When cubic manganese monotelluride (space group Fm-3m) (biaxially strained by +0.5% in the (111) plane) is calculated with HSE (remark: not the ground state), the computed band gap is 0.00 eV. Measurements on MnTe (P63/mmc) find a band gap of 1.3 eV (roughly, an indirect gap, at liquid-helium temperature, on a bulk sample).